Calculated properties

## trigonal zirconium tantalum niobium nitride ZrTaNb2N4 [P3m1], vanadium atom occupying a Ta lattice site, 1 in 4
DFT-PBEsol results
density of states within about 0.4 eV of the Fermi level: 0.274 states/eV per atom

## monoclinic niobium tungsten selenide NbWSe4 [Cm], sheet, 2 layers
r2SCAN+D3(BJ) results
cleavage energy: 0.5 J/m²

## monoclinic ScNbP2Br2 [Pm], sheet, 3 layers
HSE03 results
calculated band gap: 1.2 eV

## orthorhombic nickel monosilicide (NiSi) [Pmmn], neutral Si on the Ni site, 32-atom cell, Ni-rich
MACE-MPA-0 (machine-learned potential) results
remark: doubtful: it relaxed to a cell whose proportions differ from the given one's by over 8%
formation energy: 3.4 eV

## PdAs2, (001) film, about 9 Å thick
DFT-r2SCAN results
calculated band gap: 0.0 eV

## hexagonal close-packed zirconium, (10-11) facet, 9.9 Å film
PET-MAD-S 1.6 (machine-learned potential) results
surface energy: 1.8 J/m²
lab value: Zr (α (hcp), P63/mmc): mean surface energy = 1.9 J/m²

## tetragonal silver indium diselenide (AgInSe2) [P4/nmm]
DFT-r2SCAN results
formation energy: -0.4 eV per atom
lab value: AgInSe2 (I-42d): formation enthalpy = -241.8 kJ/mol

## vacancy-ordered double perovskite cesium tin(IV) bromide
vdW-DF-cx results
remark: doubtful: it includes the strain energy of another functional's geometry
formation energy: -1.7 eV per atom

## chalcopyrite copper gallium disulfide [I-42d], neutral native Ga interstitial, 32-atom cell, from the pure elements
DFT-r2SCAN results
formation energy: 4.0 eV

## tetragonal dimanganese antimonide (Mn2Sb) [P4/nmm], (100) facet, 7.7 Å film
DFT-PBEsol results
remark: not the ground state
work function: 4.3 eV

## tetragonal barium calcium zirconium oxide BaCaZr2O6 [P4/mmm]
DFT-r2SCAN results
volume: 14 Å³ per atom

## trigonal sodium lithium aluminum sulfide NaLiAl2S4 [P3m1], (11-20) facet, 9.6 Å film
DFT-PBEsol results
electron affinity: 3.5 eV

## tetragonal W-Mo compound WMo2 [I4/mmm], (110) facet, 8.9 Å film
DFT-r2SCAN results
density of states within about 0.2 eV of the Fermi level: 0.809 states/eV per atom

## tetragonal Ta2NbC2Si [I4mm], Ti atom occupying a Nb lattice site, 1 in 5
DFT-PBE results
density of states within about 0.4 eV of the Fermi level: 0.317 states/eV per atom

## orthorhombic hafnium zirconium nitride HfZrN2 [Pmmn], (100) facet, 4.7 Å film
DFT-PBEsol results
mean distance to the nearest neighbour: 2.099 Å
distance between the film's outermost nuclei: 3.036 Å
shortest distance between two atoms: 2.041 Å

## trigonal Ga4TeSSe2 [P3m1]
PBE+D3 results
hole mass (harmonic mean over directions): 0.260 m_e
highest zone-centre vibration of the computed cell: 305.1 cm⁻¹

## rhombohedral yttrium(III) oxide (Y2O3) [R-3c]
SevenNet-0 (machine-learned potential) results
elastic constant C44: 62.33 GPa
Poisson's ratio (Hill average): 0.314
longitudinal speed of sound in a polycrystal: 6.564 km/s
transverse speed of sound in a polycrystal: 3.421 km/s
elastic Debye temperature: 462.5 K
lab value: Y2O3 (Ia-3): Poisson's ratio = 0.29 (Raytran commercial grade), longitudinal speed of sound = 6.931 km/s (polycrystal, 99.7% dense, ultrasonic), transverse speed of sound = 3.712 km/s (polycrystal, 99.7% dense, ultrasonic), Debye temperature = 451 K

## YS, (001) film, about 11 Å thick, with La for the outermost Y
DFT-HSE06 results
calculated band gap: 0.0 eV

## tetragonal HZO (HfZrO4) [I41/a], (110) facet, 7.1 Å film
DFT-PBE results
remark: doubtful: it includes the strain energy of another functional's geometry
surface energy: 0.9 J/m²

## orthorhombic TiTaGe2Si2 [F222]
SevenNet-l3i5 (machine-learned potential) results
shear modulus (Hill average): 78.14 GPa
Young's modulus (Hill average): 200.3 GPa
Poisson's ratio (Hill average): 0.281
longitudinal speed of sound in a polycrystal: 5.778 km/s
transverse speed of sound in a polycrystal: 3.187 km/s
elastic Debye temperature: 424.3 K

## trigonal indium aluminum nitride In5AlN6 [P3m1], neutral Al on the In site (site 2 of 5), 36-atom cell
mBJ results
calculated widest gap near the Fermi level: 1.184 eV
calculated gap between filled and empty levels: 1.184 eV

## fcc copper
DFT-PBEsol results
bulk modulus: 167 GPa
lab value: bulk modulus = 137 GPa (300 K)

## monoclinic magnesium zinc cadmium oxide Mg8ZnCdO10 [C2/m]
SevenNet-0+D3(BJ) (machine-learned potential) results
transverse speed of sound in a polycrystal: 4.310 km/s
elastic Debye temperature: 666.3 K

## orthorhombic cadmium antimonide (CdSb) [Pbca], (010) facet, 8.2 Å film
DFT (LDA) results
surface energy: 0.5 J/m²

## Si6Sn5Ge [P31m]
DFT-r2SCAN results
formation energy: 0.1 eV per atom

## trigonal scandium(III) oxide (Sc2O3) [P-3m1], (0001) facet, 11.1 Å film
DFT-PBEsol results
mean distance to the nearest neighbour: 2.102 Å
distance between the film's outermost nuclei: 9.594 Å
shortest distance between two atoms: 2.022 Å

## ZrGa3 [I4/mmm], (100) surface, 3.9 Å film
DFT (LDA) results
density of states within about 0.2 eV of the Fermi level: 0.742 states/eV per atom

## monoclinic CaCd2C3N6 [C2/m], (010) facet, 10.7 Å film
DFT (LDA) results
ionization potential: 5.6 eV

## L10 PtPd, under -0.75% of biaxial strain in the (001) plane
DFT-PBE results
remark: doubtful
density of states within about 0.4 eV of the Fermi level: 1.580 states/eV per atom

## TiMoAl6 [C2/m], neutral N interstitial, 24-atom cell, from the pure elements
DFT-PBEsol results
formation energy: 0.0 eV

## bismuth-V
DFT-PBEsol results
bulk modulus: 60 GPa
lab value: Bi (R-3m): bulk modulus = 31.5 GPa (300 K)

## trigonal Ni-Cu-Al compound NiCu2Al [P3m1], (11-20) facet, 4.0 Å film
DFT-PBE results
work function: 4.5 eV